Simulation summary

Compound, Space group, Method, Remark, Result, observed
Cs₂Pt₃S₄, #194, HSE06 hybrid DFT, -, calculated direct band gap 2.82 eV, -
Ac₂ZnZrO₆, #148, HSE06 hybrid DFT, -, calculated direct band gap 5.98 eV; calculated density 8.49 g/cm³, -
Li₃ScBi₂, #122, HSE06 hybrid DFT, -, calculated direct band gap 1.68 eV, -
tetragonal TlInSe₂, -, HSEsol, -, calculated direct band gap 0.95 eV; calculated density 7.25 g/cm³; ΔE vs. competing phases -47 meV/atom, "smallest direct gap 1.36 eV (TlSe type, single crystal, forbidden direct transition, extrapolated to zero pressure, optical absorption), density 7.18 g/cm³ (tetragonal, single crystal, 293 K)"
LuAgS₂, #109, HSE06 hybrid DFT, -, calculated direct band gap 3.21 eV, -
PrN, #186, DFT (PBE), 4f levels left out, calculated direct band gap 1.80 eV, PrN (Fm-3m): smallest direct gap 1.03 eV (optical absorption edge)
Rb2O, I41/amd, r2SCAN+rVV10, -, calculated direct band gap 0.10 eV, -
α-ZrNCl, Pmmn, r2SCAN+rVV10, -, calculated direct band gap 2.23 eV, "ZrNCl (R-3m): smallest direct gap 3.4 eV (at an unstated temperature, by optical absorption)"